Calculated properties

Formula & Symmetry & System & Functional & Mean atomic volume [A^3/atom] & measured \\
\hline
NbSbSeS & P3m1 & - & DFT (LDA) & 21.1 & - \\
MgCdIn & #141 & - & DFT-r2SCAN & 22.3 & - \\
LiAl(CN2)2 & #12 & - & DFT (LDA) & 9.3 & - \\
ZnGeP2 (zinc germanium phosphide) & #33 & - & DFT-r2SCAN & 19.9 & ZnGeP2 (I-42d): volume = 20.05 Å³/atom (diffraction) \\
SiSe2 & R3 & - & DFT-r2SCAN & 29.3 & SiSe2 (Ibam): volume = 28.25 Å³/atom (diffraction) \\
Ru3Rh3Ge8 & #82 & - & DFT-r2SCAN & 15.8 & - \\
Cs3HTe & #221 & - & DFT-r2SCAN & 41.1 & - \\
NaMg2Se2Cl & #26 & no spin & DFT-r2SCAN & 27.2 & - \\